DFT results

## Cs2Ag3FeO4 [Ibam]
r²SCAN results
max. atomic spin moment m_s: 3.910 μ_B

## CsAgF4 [P4/mmm]
SCAN results
formation energy: -1.91 eV atom⁻¹

## Rh3Ni3Ru2Al8 [P4mm]
HSE03+SOC results
calculated band gap: 0.00 eV

## B19 TiAu [Pmma], -1.5% uniaxial strain along [010]
r²SCAN results
net magnetic moment μ: 0.57 μB per atom

## RbUO3Cl [P21/m], +3% uniaxial strain along [100], other dimensions held
PET-OMat-S (machine-learned potential) results
energy difference ΔE with respect to the unstrained lattice: 2.733 meV/atom
tension-positive uniaxial stress: 1.278 GPa

## NiPdAuZn3 [I4/mmm], +0.75% biaxial strain in the (110) plane
HSE results
cell volume per atom: 14.1 Å³ per atom

## NbNO2F6 [C2/m], on the lattice of VNO2F6
DD-RSH-CAM results
calculated band gap: 9.98 eV

## BaAl2TiO6 [P4/mmm], on the lattice of BaAl2HfO6
r²SCAN results
harmonic mean of the directional hole effective masses: 1.895 m₀

## BiO2 [C2/c]
r²SCAN results
cell volume per atom: 14.3 Å³ per atom
experiment: volume = 13.98 Å³/atom (diffraction)

## HfTiMoPd [P4mm], +3.6% biaxial strain in the (001) plane, other dimensions held
HSE results
calculated band gap: 0.00 eV

## WCo4Al3 [I4/mmm]
HSE results
electronic DOS in a window of about ±0.2 eV centered on the Fermi energy: 0.231 states/eV per atom
spin polarization near E_F: 53.86 %
max. atomic spin moment m_s: 1.108 μ_B

## RuBi2 [Fm-3m]
SCAN results
cell volume per atom: 24.2 Å³ per atom